First-principles data

Task: estimate the r2SCAN meta-GGA result for CHf2Se (space group P63/mmc, no. 194).
Answer: lattice parameter a 3.435 angstrom and length of lattice vector c 12.41 angstrom
Measurements on it find a = 3.42 Å (powder, 303 K, X-ray diffraction).

Task: estimate the HSE06 hybrid DFT result for potassium at the cesium position (K_Cs) in CsF8Re (space group P4/nmm, no. 129) (site fraction 1/4).
Answer: lattice parameter a 7.857 angstrom, length of lattice vector c 5.402 angstrom, mean distance between the dopant and its 12 nearest neighbours 3.165 angstrom and relative change in volume per atom -2.716 %

Task: estimate the r2SCAN meta-GGA result for In2Mg3Pt3 (space group P63/mcm, no. 193).
Answer: lattice parameter a 7.874 angstrom and length of lattice vector c 5.601 angstrom

Task: estimate the r2SCAN meta-GGA result for ordered Cd0.25Hg0.75Se (space group Pmn21, no. 31).
Answer: lattice parameter a 8.740 angstrom, length of lattice vector b 7.563 angstrom, length of lattice vector c 7.149 angstrom, D_calc 7.240 g/cm3, mean nearest-neighbor separation 2.668 angstrom and avg. distance from Cd to its 4 NNs 2.662 angstrom